Within DFT-PBEsol, SnHf3Ba4O12 in P4/mmm, No. 123 is found to have a cell volume per atom of 14.3 Å³ per atom.

PbO (lead(II) oxide) in Imm2, No. 44 (+1.6% equibiaxial strain in (001)) was studied in MACE-MPA-0 (machine-learned potential), where its cell volume per atom equals 22.9 Å³ per atom. In the lab, unstrained PbO (P4/nmm) shows a volume of 19.64 Å³/atom (diffraction).

Within HSEsol, Au3PSe4 in Pmn2_1, No. 31 is found to have a computed smallest valence-to-conduction band gap at the same k-point of 1.246 eV.

Zn3CdSe2Te2 in R3m, No. 160 (under uniaxial strain of +2.25% in the [11-20] direction, other dimensions fixed) was studied in DFT-PBEsol (remark: without LO-TO splitting), where its highest phonon wavenumber at q = 0 (without LO–TO splitting) equals 217 1/cm.

InScPbCa in F-43m, No. 216 was studied in LDA (VWN), where its density of states within about 0.2 eV of the Fermi energy equals 0.792 states/eV per atom and its average Fermi velocity equals 4.815 10⁵ m/s.

Within SCAN+rVV10, rock-salt TiN in Fm-3m (+1% biaxial strain in the (111) plane) is found to have a computed energy band gap of 0.00 eV. In experiments on unstrained TiN (rock-salt (B1), Fm-3m), the band gap is 0 eV (a metal, no gap).

RhIrSrB2 in I-4m2, No. 119 was studied in r2SCAN+rVV10, where its heat of formation equals -0.61 eV atom⁻¹.

Mg3RbCs2H9 in R-3m, No. 166 (ε_[11-20] = -3%, uniaxial) was studied in DFT-PBEsol, where its cell volume per atom equals 15.3 Å³ per atom.

Ru2Pd2Ca2Si3Ge in C2, No. 5 was studied in DFT-PBEsol, where its cell volume per atom equals 16.9 Å³ per atom.

In3BP4 in R3m, No. 160 was studied in HISS, where its computed smallest valence-to-conduction band gap at the same k-point equals 0.759 eV.

YSc5N6 in P2/m, No. 10 was studied in rMS-RPBEl, where its computed energy band gap equals 0.22 eV.

NbGaBa2O6 in Fm-3m, No. 225 (+3% equibiaxial strain in (111)) was studied in DFT-r2SCAN, where its lowest optical phonon frequency at Γ (imaginary shown as negative) equals 112.9 1/cm, its relative permittivity ε_r (electronic contribution, averaged over directions) equals 4.757, its zero-frequency electronic refractive index (directional average) equals 2.181 and its linear birefringence (e-ray index minus o-ray index) equals -0.025.

Y6CN2O3 in C2/m, No. 12 was studied in BEEF-vdW, where its heat of formation equals -2.24 eV atom⁻¹.

Within DFT-HSE06, CuPdSc2 in P4/mmm, No. 123 is found to have a density of states within about 0.2 eV of the Fermi energy of 0.588 states/eV per atom and an average Fermi velocity of 5.952 10⁵ m/s.

Ti2TaMoSi4 in Pmm2 was studied in rSCAN, where its computed energy band gap equals 0.00 eV.

Within DFT-r2SCAN, Ag2SrSeTe in P3m1, No. 156 is found to have a hole effective mass (harmonic mean over directions) of 0.293 m_e.

Ga3PNSb in Cm was studied in DFT-HSE06 (remark: doubtful: the cell and its end members may not have kept one structure), where its ΔE_mix vs. Cm Ga3P2Sb and Cm Ga3N2Sb equals 168.6 meV per atom.

Within AM05, CuCoW2 in Pmm2, No. 25 is found to have a density of states within about 0.2 eV of the Fermi energy of 0.791 states/eV per atom and an average Fermi velocity of 3.278 10⁵ m/s.

HfPtO4 in I41md was studied in mBJ, where its hole effective mass (harmonic mean over directions) equals 2.122 m_e.

MgCdSSe in P3m1 (at 3 GPa) was studied in DFT-PBEsol, where its unit cell dimension a equals 4.105 Å, its lattice parameter c equals 6.625 Å, its density equals 4.254 g/cm^3, its mean nearest-neighbour distance equals 2.456 Å, its smallest first-neighbour distance of sulfur equals 2.406 Å and its longest center-to-vertex distance in the S coordination polyhedron equals 2.501 Å.

Within MS0, Cd4ZnBeS6 in Cm, No. 8 is found to have a cell volume per atom of 22.2 Å³ per atom.

Within DFT-HSE06, Ni2AgSn in Cmcm is found to have a density of states within about 0.2 eV of the Fermi energy of 0.369 states/eV per atom.

BaIrSiO6 in P312 (+2% uniaxial strain along [11-20]) was studied in DFT-r2SCAN, where its density of states within about 0.2 eV of the Fermi energy equals 0.202 states/eV per atom, its spin polarization ratio near the Fermi energy equals 62.45 %, its maximum site-projected spin moment equals 1.257 μ_B, its ΔE vs. the undeformed cell equals 2.745 meV per atom and its uniaxial stress (+ tensile, − compressive) equals 3.193 GPa.

Ti2PtAuIn2 in P-6m2 was studied in DFT-HSE06, where its density of states within about 0.2 eV of the Fermi energy equals 0.376 states/eV per atom.